Calculated properties

Q: What does DFT-LDA give for 1T-PtTe2 (biaxially strained by +2% in the (10-10) plane)?
A: The volume is 24 Å³/atom.
In the lab, unstrained PtTe2 (P-3m1) shows a volume of 24.43 Å³/atom (diffraction).

Task: estimate the rev-vdW-DF2 result for an isolated sheet of WMo2SnTe8 (tungsten molybdenum tin telluride) (in-plane uniaxial ε = +2.25%, ⊥ shortest lattice translation) (remark: doubtful).
Answer: work function 4.7 eV

Q: What does PBE+D3(BJ) give for Mo3WS8 [Imm2] (remark: doubtful)?
A: The electron effective mass is 0.57 m_e.

Q: What does SCAN give for the W-Mo compound WMo2 [P-3m1]?
A: The volume is 16 Å³/atom.

Task: estimate the r2SCAN meta-GGA result for Ga3STe2 [P-3m1] (ordered, space group P3m1, 17% unlike pairs).
Answer: volume 23 Å³/atom

Task: estimate the r2SCAN meta-GGA result for Zn2HfSnO6 (zinc hafnium tin oxide) [R3].
Answer: hole mass (harmonic mean over directions) 4.648 m_e

Task: estimate the SevenNet-l3i5+D3(BJ) (machine-learned potential) result for SrCaZr2O6 [P4/mmm].
Answer: volume 14 Å³/atom

Q: What does r2SCAN+rVV10 give for GeBiSb3S7 [P3m1]?
A: The density is 5.045 g/cm³, the mean distance to the nearest neighbour is 2.700 Å, the lattice constant a is 3.903 Å, the lattice constant c is 21.74 Å and the mean distance from the S site to its first shell of neighbours is 2.775 Å.

Task: estimate the r2SCAN meta-GGA result for YSc5N6 (yttrium scandium nitride) [Pmmm] (biaxially strained by -3% in the (001) plane).
Answer: volume 11 Å³/atom

Q: What does PET-OMAD-S (machine-learned potential) give for Mo3Al5 [P4/mmm]?
A: The formation energy is -0.1 eV/atom.

Q: What does HSE03 give for MoSeTe [P63mc]?
A: The theoretical band gap is 1.0 eV.

Task: estimate the GW (G0W0 from PBE) result for rock-salt CsCl [Fm-3m].
Answer: theoretical band gap 7.5 eV
As measured, CsCl (Pm-3m) has a band gap of 8.1 eV.